Relaxed structures from a DFT study of interstitial Ru in ZrSiO4 (I41/amd)

They can include metastable forms and reference structures, such as a clean host or a free molecule. Learned potentials proposed many of the starting structures, and made any amorphous part.

A periodic cell (O168RuSi42Zr42, charge +1, atomic moments summing to 1 μB), relaxed in r2SCAN:
253
Lattice="-13.2452 0 5.988 -6.6226 -13.2452 0 3.3113 3.3113 14.9701" pbc="T T T"
O -4.534 -8.284 0.339
Si -3.312 -4.956 0.746
O -6.688 -10.344 1.149
O -7.008 -12.787 1.207
O -9.941 -12.803 1.815
O -3.308 -6.173 1.822
O -3.32 -3.739 1.821
Si -6.622 -4.954 2.249
Zr -3.336 -1.651 2.244
Si -6.728 -11.504 2.269
O -7.845 -8.273 2.676
O -5.407 -8.279 2.676
O -1.23 -1.704 2.665
O -5.41 -1.644 2.671
O -12.034 -11.588 3.313
O -5.445 -11.517 3.314
O -7.842 -4.962 3.319
O -5.402 -4.958 3.321
O -7.886 -11.494 3.378
Zr -9.93 -4.979 3.737
Zr -3.314 -4.951 3.747
Si -6.628 -1.65 3.743
Zr -9.956 -11.582 3.755
Si -6.626 -8.266 3.751
O -9.899 -2.885 4.131
O -9.952 -9.498 4.17
O -9.939 -7.062 4.169
O -3.317 -7.046 4.173
O -3.317 -2.867 4.166
O -3.301 -0.429 4.164
O -13.234 -9.504 4.811
O -6.619 -9.479 4.833
O -13.25 -7.069 4.814
O -6.624 -7.045 4.819
O -6.614 -2.869 4.814
O -6.629 -0.43 4.817
O -0.03 -0.407 4.799
Zr -13.209 -11.587 5.225
Si -9.94 -8.28 5.243
Zr -13.246 -4.995 5.23
Zr -6.619 -4.961 5.243
Si -9.91 -1.696 5.229
Si -3.301 -1.649 5.237
Zr -6.638 -11.565 5.268
O -15.301 -11.477 5.591
O -11.15 -11.592 5.673
O -8.718 -11.589 5.685
O -11.154 -4.97 5.664
O -8.713 -4.971 5.664
O -4.528 -4.963 5.667
O -2.089 -4.957 5.665
O -17.776 -11.637 5.85
O -15.342 -8.288 6.31
O -11.159 -8.285 6.316
O -8.719 -8.284 6.313
O -4.536 -8.261 6.325
O -11.152 -1.808 6.275
O -8.697 -1.704 6.309
O -2.077 -1.657 6.304
O -4.518 -1.644 6.31
Si -16.394 -11.487 6.747
Zr -13.247 -8.287 6.74
Zr -6.628 -8.265 6.743
Si -9.932 -4.992 6.733
Si -3.309 -4.963 6.739
Zr -13.337 -1.742 6.689
Zr -6.592 -1.658 6.734
Si -9.932 -11.594 6.752
O -13.25 -10.376 7.166
O -6.619 -10.366 7.169
O -13.249 -6.205 7.161
O -6.624 -6.182 7.165
O -13.247 -3.778 7.157
O -6.611 -3.744 7.163
O -6.63 0.439 7.165
O 0.01 0.441 7.165
Ru -11.611 0.177 7.418
O -9.937 -10.374 7.819
O -9.936 -6.206 7.807
O -3.309 -6.181 7.816
O -9.918 -3.786 7.826
O -3.307 -3.744 7.811
O -3.308 0.43 7.817
O -9.585 0.452 7.761
O -16.477 -10.337 7.859
Si -13.231 -11.591 8.244
Zr -9.938 -8.289 8.235
Zr -3.316 -8.269 8.245
Zr -16.556 -8.235 8.25
Si -13.247 -4.992 8.237
Si -6.619 -4.963 8.238
Zr -3.292 -1.657 8.236
Si 0.004 1.658 8.241
Zr -9.84 -1.74 8.25
O -14.469 -8.271 8.665
O -12.029 -8.286 8.661
O -7.844 -8.278 8.66
O -5.402 -8.273 8.668
O -7.795 -1.681 8.663
O -1.206 -1.655 8.655
O -12.021 -1.566 8.657
O -5.373 -1.649 8.66
O -14.438 -11.565 9.339
O -12.011 -11.595 9.309
O -14.465 -4.969 9.308
O -12.023 -4.974 9.302
O -7.839 -4.964 9.31
O -5.4 -4.967 9.31
O -1.217 1.654 9.309
O 1.222 1.66 9.31
Si -13.247 -8.276 9.734
Si -6.626 -8.277 9.733
Zr -9.93 -4.992 9.738
Zr -3.311 -4.961 9.734
Si -6.581 -1.656 9.741
Si 0.011 -1.657 9.731
Si -13.269 -1.636 9.733
Zr -3.306 1.65 9.736
Zr -16.514 -11.557 9.773
O -9.921 -0.429 10.131
O -16.561 -9.484 10.178
O -9.939 -9.504 10.158
O -9.94 -7.066 10.156
O -3.292 -7.055 10.173
O -9.921 -2.873 10.156
O -3.301 -2.875 10.157
O -3.297 -0.437 10.16
O -13.246 -9.491 10.812
O -6.626 -9.496 10.807
O -13.246 -7.054 10.805
O -6.628 -7.058 10.808
O -13.206 -2.863 10.787
O -6.597 -2.873 10.81
O -6.608 -0.431 10.803
O 0.011 -0.438 10.802
Zr -13.228 -11.583 11.236
Si -16.563 -8.258 11.243
Si -9.946 -8.285 11.227
Si -3.296 -8.276 11.242
Zr -13.244 -4.965 11.226
Zr -6.622 -4.965 11.231
Si -3.303 -1.657 11.231
Si -9.929 -1.64 11.222
Zr -0.005 1.655 11.226
O -17.77 -11.591 11.646
O -11.153 -4.965 11.647
O -8.716 -4.968 11.65
O 2.087 1.67 11.649
O -15.342 -11.577 11.657
O -4.531 -4.964 11.655
O -2.091 -4.959 11.651
O -4.53 1.654 11.652
O -2.094 1.658 11.654
O -15.342 -8.262 12.31
O -11.163 -8.278 12.301
O -8.728 -8.278 12.299
O -4.526 -8.271 12.309
O -4.524 -1.653 12.303
O -2.086 -1.658 12.305
O -11.152 -1.632 12.288
O -8.709 -1.642 12.292
Si -16.563 -11.583 12.736
Zr -13.252 -8.272 12.726
Zr -6.65 -8.272 12.715
Si -9.936 -4.963 12.723
Si -3.31 -4.958 12.723
Zr -13.236 -1.65 12.725
Zr -6.616 -1.655 12.724
Zr 0 -1.66 12.724
Si -3.313 1.658 12.726
O -6.639 -10.367 13.148
O -13.246 -6.181 13.148
O -6.633 -6.181 13.145
O -13.241 -3.742 13.143
O -6.627 -3.744 13.148
O -6.63 0.439 13.149
O -0.026 0.435 13.138
O -13.252 -10.367 13.152
O -16.565 -10.362 13.804
O -9.948 -10.367 13.794
O -9.94 -6.182 13.795
O -3.307 -6.184 13.792
O -9.937 -3.74 13.79
O -3.307 -3.745 13.802
O -9.933 0.441 13.802
O -3.318 0.438 13.797
Zr -9.946 -8.275 14.217
Zr -3.39 -8.255 14.212
Si -13.245 -4.961 14.22
Si -6.628 -4.963 14.221
Zr -9.929 -1.653 14.217
Zr -3.308 -1.647 14.221
Si -6.633 1.657 14.222
Si -0.045 1.652 14.209
O -14.471 -8.281 14.648
O -12.031 -8.278 14.649
O -7.867 -8.278 14.643
O -5.449 -8.24 14.614
O -12.017 -1.656 14.642
O -7.841 -1.661 14.64
O -5.401 -1.659 14.643
O -1.219 -1.653 14.646
O -14.463 -4.963 15.295
O -12.028 -4.965 15.295
O -7.847 -4.964 15.294
O -5.407 -4.961 15.292
O 1.166 1.629 15.287
O -7.849 1.657 15.298
O -5.415 1.657 15.296
O -1.252 1.661 15.289
Si -13.252 -8.282 15.714
Si -6.652 -8.271 15.714
Zr -9.937 -4.964 15.714
Zr -3.319 -4.934 15.719
Si -6.622 -1.661 15.713
Zr -9.938 1.658 15.725
Zr -3.327 1.661 15.717
O -9.936 -9.497 16.133
O -9.934 -7.054 16.137
O -9.932 -2.874 16.138
O -3.309 -2.863 16.147
O -9.932 -0.434 16.147
O -3.316 -0.427 16.145
O -16.54 -9.496 16.16
O -13.254 -9.498 16.798
O -13.253 -7.068 16.796
O -6.636 -7.055 16.789
O -13.241 -2.877 16.791
O -6.622 -2.877 16.791
O -6.629 -0.44 16.78
Si -9.935 -8.277 17.199
Zr -13.251 -4.964 17.214
Zr -6.629 -4.967 17.216
Si -9.934 -1.658 17.214
Zr -6.625 1.64 17.21
O -11.163 -4.983 17.645
O -8.721 -4.964 17.634
O -4.538 1.668 17.643
O -8.712 1.656 17.656
O -15.338 -8.284 18.337
O -11.157 -8.289 18.262
O -11.154 -1.672 18.286
O -8.715 -1.659 18.29
Zr -13.225 -8.288 18.68
Si -9.937 -4.975 18.708
Si -9.944 1.659 18.71
O -13.25 -3.76 19.136
O -13.294 -6.21 19.153
O -6.624 2.88 19.177
O -9.982 0.42 19.765
O -9.953 2.87 19.799
Si -13.257 -4.975 20.212
O -12.025 -1.653 20.632

A periodic cell (O168RuSi42Zr42, charge +3, atomic moments summing to 1 μB), relaxed in r2SCAN with forces of up to 0.12 eV/Å left:
253
Lattice="-13.2452 0 5.988 -6.6226 -13.2452 0 3.3113 3.3113 14.9701" pbc="T T T"
O -4.532 -8.306 0.337
Si -3.308 -4.951 0.745
O -6.773 -10.347 1.117
O -6.968 -12.821 1.208
O -9.917 -12.807 1.818
O -3.306 -6.171 1.818
O -3.318 -3.736 1.823
Si -6.839 -11.495 2.215
Si -6.625 -4.95 2.256
Zr -3.367 -1.657 2.258
O -1.22 -1.705 2.647
O -7.843 -8.285 2.68
O -5.405 -8.306 2.657
O -5.425 -1.64 2.681
O -12.026 -11.597 3.312
O -7.843 -4.955 3.33
O -5.402 -4.963 3.325
O -7.851 -11.484 3.423
Si -6.616 -8.29 3.744
Zr -3.31 -4.953 3.749
Si -6.647 -1.655 3.748
Zr -9.97 -11.577 3.753
Zr -9.933 -4.968 3.752
O -9.951 -9.502 4.168
O -9.939 -7.058 4.169
O -3.321 -7.052 4.159
O -9.986 -2.851 4.199
O -3.315 -2.861 4.162
O -3.291 -0.426 4.163
O -13.234 -9.514 4.809
O -6.564 -9.538 4.794
O -13.248 -7.08 4.81
O -6.622 -7.075 4.82
O -6.617 -2.871 4.823
O -6.643 -0.432 4.821
O -0.022 -0.379 4.778
Zr -13.216 -11.588 5.225
Si -9.936 -8.28 5.239
Zr -13.245 -5.017 5.214
Zr -6.619 -4.972 5.241
Si -9.902 -1.622 5.239
Si -3.286 -1.647 5.238
Zr -6.686 -11.577 5.345
O -15.334 -11.487 5.557
O -11.16 -11.6 5.668
O -8.736 -11.592 5.697
O -11.161 -4.972 5.67
O -8.716 -4.965 5.669
O -4.527 -4.965 5.664
O -2.089 -4.956 5.657
O -17.84 -11.761 6.065
O -15.34 -8.29 6.302
O -11.154 -8.283 6.313
O -8.707 -8.299 6.3
O -4.542 -8.26 6.318
O -8.713 -1.707 6.336
O -2.06 -1.653 6.299
O -4.508 -1.642 6.304
O -11.188 -1.525 6.305
Zr -13.245 -8.291 6.737
Zr -6.621 -8.259 6.747
Si -9.936 -4.996 6.734
Si -3.306 -4.964 6.737
Zr -13.435 -1.786 6.653
Zr -6.565 -1.668 6.727
Si -9.955 -11.599 6.762
Si -16.345 -11.497 6.765
O -13.258 -10.386 7.161
O -6.634 -10.374 7.175
O -13.25 -6.201 7.151
O -6.627 -6.181 7.162
O -13.226 -3.766 7.158
O -6.61 -3.745 7.162
O -6.645 0.43 7.164
O -0.002 0.443 7.173
Ru -11.592 0.113 7.484
O -9.951 -10.377 7.818
O -9.929 -6.203 7.812
O -3.309 -6.184 7.811
O -9.952 -3.765 7.808
O -3.304 -3.742 7.806
O -9.593 0.424 7.773
O -3.317 0.424 7.818
O -16.411 -10.349 7.864
Si -13.215 -11.598 8.239
Zr -9.934 -8.298 8.231
Zr -3.314 -8.271 8.235
Zr -16.551 -8.229 8.235
Si -13.241 -4.996 8.234
Si -6.618 -4.964 8.239
Zr -3.272 -1.66 8.242
Zr -9.74 -1.785 8.317
Si -0.004 1.656 8.26
O -14.469 -8.274 8.658
O -12.03 -8.286 8.652
O -7.842 -8.277 8.653
O -5.403 -8.271 8.665
O -7.757 -1.694 8.679
O -1.193 -1.658 8.653
O -5.352 -1.649 8.653
O -11.99 -1.526 8.665
O -18.59 -11.761 8.904
O -14.424 -11.587 9.34
O -12.004 -11.598 9.307
O -14.462 -4.963 9.299
O -12.017 -4.972 9.296
O -7.846 -4.951 9.303
O -5.4 -4.972 9.31
O -1.224 1.652 9.318
O 1.215 1.662 9.318
Si -13.246 -8.28 9.728
Si -6.627 -8.277 9.73
Zr -9.929 -5.015 9.749
Zr -3.307 -4.965 9.73
Si 0.022 -1.652 9.731
Si -13.275 -1.623 9.731
Zr -3.304 1.646 9.743
Zr -16.438 -11.544 9.789
Si -6.533 -1.658 9.757
O -9.893 -0.437 10.128
O -16.581 -9.491 10.168
O -9.938 -9.508 10.152
O -9.94 -7.075 10.151
O -3.272 -7.057 10.173
O -9.889 -2.879 10.169
O -3.296 -2.877 10.157
O -3.29 -0.441 10.163
O -13.25 -9.5 10.801
O -6.63 -9.494 10.805
O -13.246 -7.055 10.794
O -6.635 -7.058 10.804
O -13.193 -2.851 10.771
O -6.575 -2.876 10.818
O -6.589 -0.429 10.807
O 0.015 -0.436 10.804
Si -16.571 -8.259 11.235
Si -9.95 -8.294 11.223
Si -3.279 -8.278 11.237
Zr -13.242 -4.969 11.219
Zr -6.615 -4.965 11.233
Si -3.297 -1.66 11.233
Si -9.914 -1.639 11.236
Zr -0.007 1.654 11.232
Zr -6.588 1.659 11.252
O -17.789 -11.595 11.579
O -11.148 -4.964 11.64
O -8.713 -4.979 11.648
O -2.083 -4.953 11.646
O -15.351 -11.573 11.658
O -4.525 -4.965 11.655
O -4.527 1.652 11.653
O -2.094 1.658 11.659
O 2.083 1.671 11.653
O -15.346 -8.271 12.293
O -11.168 -8.28 12.291
O -8.732 -8.28 12.297
O -4.526 -8.268 12.293
O -4.517 -1.656 12.308
O -2.081 -1.663 12.308
O -11.15 -1.632 12.279
O -8.699 -1.638 12.303
Si -16.597 -11.583 12.715
Zr -13.256 -8.274 12.711
Zr -6.668 -8.274 12.701
Si -9.933 -4.963 12.722
Si -3.301 -4.95 12.716
Zr -13.222 -1.667 12.731
Zr -6.607 -1.657 12.739
Zr 0.003 -1.661 12.723
Si -3.313 1.658 12.73
O -13.252 -10.368 13.148
O -13.246 -6.18 13.135
O -13.238 -3.743 13.131
O -6.629 0.441 13.149
O -0.041 0.432 13.142
O -6.652 -10.365 13.15
O -6.621 -6.189 13.15
O -6.627 -3.747 13.151
O -16.604 -10.363 13.783
O -9.955 -10.368 13.796
O -9.94 -6.181 13.793
O -3.292 -6.183 13.782
O -9.93 -3.736 13.786
O -3.303 -3.744 13.805
O -9.97 0.443 13.781
O -3.32 0.44 13.802
Zr -9.953 -8.275 14.208
Zr -3.437 -8.234 14.162
Si -13.242 -4.963 14.21
Si -6.626 -4.966 14.221
Zr -9.918 -1.65 14.222
Zr -3.306 -1.64 14.222
Si -6.642 1.659 14.222
Si -0.086 1.652 14.201
O -14.472 -8.279 14.628
O -12.031 -8.275 14.631
O -7.871 -8.281 14.642
O -5.451 -8.273 14.612
O -12.012 -1.656 14.637
O -1.216 -1.657 14.648
O -7.835 -1.646 14.655
O -5.397 -1.65 14.655
O -14.459 -4.958 15.287
O -12.027 -4.959 15.287
O -7.841 -4.967 15.297
O -5.402 -4.957 15.292
O 1.137 1.619 15.277
O -7.861 1.656 15.295
O -5.43 1.655 15.303
O -1.269 1.666 15.302
Si -13.252 -8.279 15.686
Si -6.661 -8.277 15.713
Zr -9.936 -4.963 15.708
Zr -3.323 -4.915 15.715
Si -6.617 -1.65 15.727
Zr -9.948 1.661 15.716
Zr -3.35 1.66 15.716
O -9.935 -9.501 16.133
O -9.922 -7.055 16.13
O -9.929 -2.873 16.138
O -9.928 -0.426 16.145
O -16.527 -9.496 16.156
O -3.309 -2.861 16.154
O -3.313 -0.424 16.151
O -13.251 -9.492 16.775
O -13.245 -7.065 16.773
O -6.616 -7.065 16.79
O -13.233 -2.873 16.791
O -6.615 -2.868 16.802
O -6.623 -0.432 16.808
Si -9.918 -8.277 17.186
Zr -6.628 -4.958 17.211
Zr -13.25 -4.949 17.199
Si -9.93 -1.654 17.209
Zr -6.643 1.645 17.21
O -11.166 -4.992 17.643
O -8.718 -4.971 17.634
O -8.714 1.678 17.659
O -4.561 1.656 17.656
O -11.138 -8.279 18.251
O -11.148 -1.67 18.287
O -8.716 -1.658 18.292
O -15.332 -8.289 18.36
Zr -13.189 -8.266 18.603
Si -9.938 -4.985 18.702
Si -9.947 1.67 18.705
O -13.246 -3.766 19.133
O -13.308 -6.229 19.157
O -6.599 2.931 19.171
O -9.973 0.429 19.77
O -9.971 2.871 19.813
Si -13.256 -4.982 20.206
O -12.017 -1.641 20.637

A periodic cell (O64RuSi16Zr16, charge +5, net moment 3 μB), relaxed in HSE06 with forces of up to 0.37 eV/Å left:
97
Lattice="6.6226 -6.6226 5.988 6.6226 6.6226 5.988 -6.6226 -6.6226 5.988" pbc="T T T"
O 1.222 -1.668 2.617
O -1.215 -1.654 2.724
Si 0.042 -1.675 3.768
Zr 3.133 1.466 3.842
O 3.32 -2.883 4.162
O 3.262 -0.496 4.202
O 0.083 -0.421 4.807
O 0.029 -2.859 4.892
Zr 0 -5.017 5.066
Si 3.286 -1.72 5.274
O 4.496 -4.984 5.63
O 2.046 -4.922 5.635
O 4.511 1.629 5.619
O -2.034 -4.955 5.663
O -4.498 -4.905 5.697
O 2.073 1.661 5.662
O 2.078 -1.692 6.341
O 4.522 -1.673 6.295
Si -3.253 -4.974 6.722
Si 3.278 -4.97 6.705
Zr 6.579 -1.687 6.69
Zr 0.035 -1.502 6.689
Si 3.319 1.668 6.733
Zr 6.463 5.057 6.896
O 0.046 -6.157 7.025
O 6.6 2.905 7.049
O 6.588 -3.743 7.125
O 6.669 0.445 7.132
O 6.657 -6.166 7.189
O -0.181 -3.617 7.612
O -3.391 -6.16 7.834
O 3.281 -6.2 7.763
O 3.269 -3.763 7.786
O -3.056 -3.69 7.84
O 3.314 0.45 7.79
O 3.303 2.89 7.794
Zr 3.261 -8.275 8.237
Si 0.091 -5.156 8.236
Si 6.606 -4.926 8.225
Zr 3.379 -1.64 8.182
Si 6.621 1.708 8.163
Zr -3.245 -8.279 8.326
O 1.194 -8.257 8.596
O -1.212 -8.23 8.637
O 7.829 -1.738 8.64
O 5.432 -1.64 8.573
O -1.376 -1.44 8.56
O 1.285 -1.525 8.717
Ru -1.487 -3.18 9
O 5.411 1.703 9.245
O 7.833 1.697 9.247
O -1.239 -5.144 9.272
O 1.227 -5.124 9.334
O 5.412 -4.989 9.305
O 7.827 -4.855 9.302
Si 0.012 -8.301 9.703
Zr 3.348 -4.973 9.671
Si 6.589 -1.679 9.693
Zr 3.305 1.688 9.692
Zr 9.933 1.692 9.73
O 3.479 -2.868 10.041
O 3.294 -9.481 10.123
O 3.301 -7.042 10.102
O 3.409 -0.402 10.102
O 9.852 -0.441 10.091
O 10.194 -2.896 10.154
Si 0.74 -1.565 10.204
O -0.177 -2.967 10.399
O 6.586 -0.457 10.747
O -0.002 -9.506 10.777
O -0.023 -7.096 10.797
O 6.536 -2.863 10.8
O -0.163 -0.434 10.862
Si 3.366 -1.662 11.098
Zr -0.021 -11.567 11.225
Si 3.325 -8.252 11.168
Zr 6.568 -4.931 11.231
Si 9.94 -1.597 11.213
Zr 0.039 -5.099 11.276
O 4.519 -4.917 11.63
O 2.086 -4.85 11.593
O 1.753 -1.772 11.559
O 2.073 -8.223 12.234
O 8.683 -1.721 12.21
O 4.522 -8.204 12.259
O 11.117 -1.615 12.329
O 4.338 -1.616 12.363
Si 3.29 -4.821 12.668
Zr 6.612 -1.683 12.67
O 6.602 -6.141 13.126
O 6.609 -3.726 13.143
O 3.255 -6.04 13.748
O 3.254 -3.634 13.76
Zr 3.103 -7.991 14.035
Si 6.61 -4.939 14.233
O 7.819 -4.999 15.319
O 5.373 -4.931 15.276

A periodic cell (O64RuSi16Zr16, charge +4, net moment 2 μB), relaxed in HSE06 with forces of up to 0.26 eV/Å left:
97
Lattice="6.6226 -6.6226 5.988 6.6226 6.6226 5.988 -6.6226 -6.6226 5.988" pbc="T T T"
Ru 1.633 0.125 1.513
O -1.198 -1.741 2.637
O 1.266 -1.434 2.686
Si -0.033 -1.614 3.756
Zr 3.438 1.688 3.808
O 3.358 -0.455 4.128
O 3.342 -2.894 4.183
O 0.075 -2.854 4.777
O -0.048 -0.386 4.805
Zr 0.028 -4.968 5.204
Si 3.317 -1.645 5.248
O -2.108 -4.881 5.535
O 4.476 -5.001 5.642
O 2.083 1.632 5.56
O 2.072 -4.99 5.666
O 4.529 1.679 5.654
O -4.616 -5.184 6.113
O 2.09 -1.645 6.304
O 4.529 -1.647 6.318
Zr 6.405 4.795 6.617
Zr 0.001 -1.664 6.744
Zr 6.611 -1.638 6.743
Si 3.268 1.65 6.685
Si 3.275 -4.976 6.752
Si -3.093 -4.887 6.755
O -0.05 -6.186 7.13
O -0.018 -3.76 7.134
O 6.442 -3.761 7.089
O 6.629 0.426 7.134
O 6.686 2.847 7.135
O 6.325 -6.242 7.22
O -3.039 -6.256 7.743
O 3.344 -6.187 7.829
O 3.308 -3.76 7.825
O 3.283 0.443 7.77
O 3.263 2.866 7.764
O -3.154 -3.769 7.871
Zr 3.282 -8.274 8.245
Si 0.016 -4.975 8.207
Si 6.378 -4.87 8.214
Zr 3.295 -1.667 8.219
Si 6.646 1.626 8.211
Zr -3.087 -8.465 8.326
O 1.249 -8.25 8.643
O 7.816 -1.703 8.632
O -1.234 -1.645 8.64
O -1.137 -8.331 8.67
O 5.382 -1.687 8.664
O 1.206 -1.645 8.652
O 7.888 -5.159 8.879
O -1.184 -5.002 9.317
O 1.219 -4.989 9.292
O 7.837 1.629 9.309
O 5.416 1.663 9.25
O 5.387 -4.871 9.429
Zr 3.373 1.656 9.58
Si 0.08 -8.29 9.747
Si 6.61 -1.683 9.726
Si -0.02 -1.643 9.709
Zr 9.891 1.599 9.745
Zr 3.261 -4.968 9.758
O 3.252 -9.539 10.148
O 3.33 -7.086 10.149
O 9.868 -2.892 10.145
O 9.899 -0.458 10.138
O 3.219 -2.856 10.184
O 3.335 -0.391 10.165
O 0.053 -9.514 10.802
O 0.021 -7.078 10.81
O -0.048 -2.894 10.77
O 6.672 -2.912 10.799
O -0.057 -0.452 10.828
O 6.592 -0.46 10.799
Zr -0.148 -11.553 11.152
Si 3.309 -8.309 11.222
Zr 0.023 -5.019 11.203
Si 9.847 -1.67 11.201
Si 3.32 -1.622 11.216
Zr 6.545 -4.96 11.367
O 2.079 -4.999 11.64
O 4.502 -4.964 11.7
O 2.102 -8.329 12.314
O 4.536 -8.314 12.284
O 4.506 -1.753 12.317
O 11.066 -1.709 12.276
O 8.677 -1.628 12.304
O 2.033 -1.476 12.294
Si 3.271 -5.006 12.736
Zr 6.644 -1.649 12.7
O 6.637 -6.177 13.181
O 6.659 -3.755 13.185
O 3.286 -6.204 13.815
O 3.233 -3.785 13.814
Zr 3.306 -8.267 14.205
Si 6.652 -4.97 14.264
O 5.388 -4.94 15.293
O 7.835 -4.987 15.392

A periodic cell (O64RuSi16Zr16, charge +3, net moment 1 μB), relaxed in HSE06 with forces of up to 0.16 eV/Å left:
97
Lattice="6.6226 -6.6226 5.988 6.6226 6.6226 5.988 -6.6226 -6.6226 5.988" pbc="T T T"
Ru 1.647 0.114 1.492
O -1.219 -1.736 2.648
O 1.244 -1.508 2.667
Si -0.03 -1.626 3.745
Zr 3.421 1.674 3.773
O 3.343 -0.456 4.134
O 3.335 -2.89 4.182
O 0.057 -2.859 4.783
O -0.037 -0.396 4.799
Zr 0.023 -4.968 5.201
Si 3.311 -1.65 5.249
O -2.098 -4.871 5.536
O 4.474 -4.983 5.635
O 2.077 1.632 5.562
O 4.523 1.666 5.646
O 2.072 -4.986 5.665
O -4.604 -5.162 6.072
O 2.087 -1.65 6.309
O 4.525 -1.645 6.32
Zr 6.436 4.83 6.644
Si 3.279 -4.974 6.748
Si -3.106 -4.896 6.749
Zr -0.006 -1.666 6.737
Zr 6.613 -1.646 6.74
Si 3.268 1.647 6.682
O -0.039 -6.187 7.136
O -0.014 -3.76 7.138
O 6.454 -3.753 7.107
O 6.63 0.424 7.135
O 6.664 2.848 7.133
O 6.288 -6.218 7.198
O -2.994 -6.218 7.764
O 3.334 -6.186 7.825
O 3.309 -3.76 7.824
O 3.279 0.441 7.772
O 3.261 2.86 7.767
O -3.159 -3.753 7.854
Zr 3.282 -8.277 8.241
Si 0.016 -4.974 8.213
Si 6.4 -4.896 8.212
Zr 3.299 -1.667 8.224
Si 6.641 1.629 8.209
Zr -3.141 -8.416 8.316
O 1.239 -8.259 8.646
O 7.818 -1.696 8.636
O -1.23 -1.646 8.643
O -1.157 -8.336 8.67
O 1.207 -1.651 8.653
O 5.384 -1.68 8.666
O 7.898 -5.162 8.89
O 5.41 1.656 9.248
O -1.18 -4.983 9.326
O 1.223 -4.986 9.295
O 7.835 1.635 9.306
O 5.393 -4.87 9.426
Zr 3.364 1.656 9.603
Si 0.06 -8.297 9.745
Si -0.017 -1.65 9.714
Si 6.611 -1.682 9.729
Zr 9.901 1.613 9.739
Zr 3.271 -4.969 9.761
O 3.247 -9.535 10.149
O 3.322 -7.082 10.148
O 9.872 -2.894 10.141
O 9.904 -0.458 10.143
O 3.238 -2.858 10.178
O 3.332 -0.396 10.162
O 0.044 -9.517 10.808
O 0.013 -7.08 10.806
O -0.04 -2.891 10.78
O 6.671 -2.913 10.8
O -0.049 -0.456 10.827
O 6.595 -0.459 10.801
Zr -0.125 -11.571 11.188
Si 3.306 -8.305 11.221
Zr 0.018 -5.011 11.208
Si 9.858 -1.675 11.204
Si 3.324 -1.626 11.217
Zr 6.551 -4.968 11.35
O 2.082 -4.987 11.645
O 4.507 -4.966 11.701
O 2.099 -8.319 12.313
O 4.534 -8.303 12.283
O 4.514 -1.736 12.313
O 11.074 -1.714 12.28
O 8.679 -1.636 12.304
O 2.05 -1.507 12.295
Si 3.276 -4.994 12.741
Zr 6.634 -1.655 12.71
O 6.639 -6.182 13.178
O 6.656 -3.762 13.182
O 3.287 -6.199 13.815
O 3.252 -3.774 13.817
Zr 3.306 -8.268 14.206
Si 6.649 -4.975 14.266
O 5.395 -4.956 15.303
O 7.839 -4.99 15.387

A periodic cell (O64RuSi16Zr16, charge +2), relaxed in HSE06 with forces of up to 0.13 eV/Å left:
97
Lattice="6.6226 -6.6226 5.988 6.6226 6.6226 5.988 -6.6226 -6.6226 5.988" pbc="T T T"
Ru 1.647 0.109 1.493
O -1.225 -1.735 2.66
O 1.234 -1.56 2.681
Si -0.027 -1.641 3.749
Zr 3.384 1.663 3.759
O 3.338 -0.454 4.14
O 3.326 -2.887 4.175
O 0.041 -2.868 4.799
O -0.042 -0.412 4.805
Zr 0.02 -4.972 5.212
Si 3.308 -1.653 5.243
O 4.485 -4.975 5.633
O -2.088 -4.872 5.556
O 2.08 1.633 5.587
O 4.518 1.661 5.649
O 2.077 -4.987 5.662
O -4.584 -5.096 5.963
O 2.085 -1.651 6.307
O 4.522 -1.649 6.317
Si 3.289 -4.976 6.742
Si -3.148 -4.896 6.738
Zr -0.008 -1.667 6.739
Zr 6.613 -1.651 6.731
Si 3.276 1.646 6.698
Zr 6.487 4.861 6.671
O -0.031 -6.188 7.141
O -0.011 -3.759 7.148
O 6.481 -3.749 7.111
O 6.625 0.423 7.139
O 6.65 2.845 7.135
O 6.279 -6.208 7.204
O -2.984 -6.208 7.758
O 3.326 -6.188 7.82
O 3.306 -3.759 7.814
O 3.285 0.438 7.785
O 3.268 2.857 7.783
O -3.187 -3.75 7.851
Zr 3.288 -8.282 8.238
Si 0.006 -4.976 8.22
Si 6.443 -4.896 8.223
Zr 3.3 -1.667 8.221
Si 6.631 1.63 8.214
Zr -3.192 -8.385 8.289
O 1.232 -8.266 8.647
O -1.227 -1.65 8.646
O 7.821 -1.685 8.637
O -1.173 -8.331 8.66
O 1.208 -1.651 8.654
O 5.389 -1.68 8.661
O 7.877 -5.096 9.001
O -1.19 -4.974 9.328
O 1.218 -4.987 9.299
O 5.403 1.65 9.26
O 7.832 1.637 9.305
O 5.383 -4.87 9.406
Zr 3.342 1.65 9.645
Si 0.04 -8.297 9.737
Si -0.014 -1.654 9.72
Si 6.614 -1.679 9.726
Zr 9.912 1.623 9.738
Zr 3.274 -4.973 9.751
O 3.32 -7.081 10.149
O 9.883 -2.893 10.146
O 9.911 -0.457 10.146
O 3.251 -9.53 10.153
O 3.253 -2.867 10.162
O 3.336 -0.412 10.156
O 0.033 -9.516 10.802
O 0.005 -7.079 10.803
O -0.031 -2.889 10.787
O 6.668 -2.907 10.796
O -0.043 -0.453 10.822
O 6.598 -0.458 10.8
Zr -0.088 -11.581 11.202
Si 3.304 -8.301 11.223
Zr 0.006 -5.001 11.209
Si 9.878 -1.674 11.212
Si 3.321 -1.641 11.212
Zr 6.574 -4.975 11.307
O 2.085 -4.986 11.645
O 4.514 -4.972 11.689
O 2.095 -8.308 12.311
O 4.529 -8.302 12.288
O 4.521 -1.734 12.3
O 11.09 -1.709 12.29
O 2.062 -1.559 12.282
O 8.686 -1.643 12.303
Si 3.286 -4.993 12.736
Zr 6.629 -1.659 12.715
O 6.634 -6.186 13.165
O 6.65 -3.764 13.166
O 3.292 -6.2 13.811
O 3.267 -3.777 13.815
Zr 3.306 -8.273 14.214
Si 6.641 -4.976 14.25
O 5.4 -4.962 15.3
O 7.837 -4.989 15.362
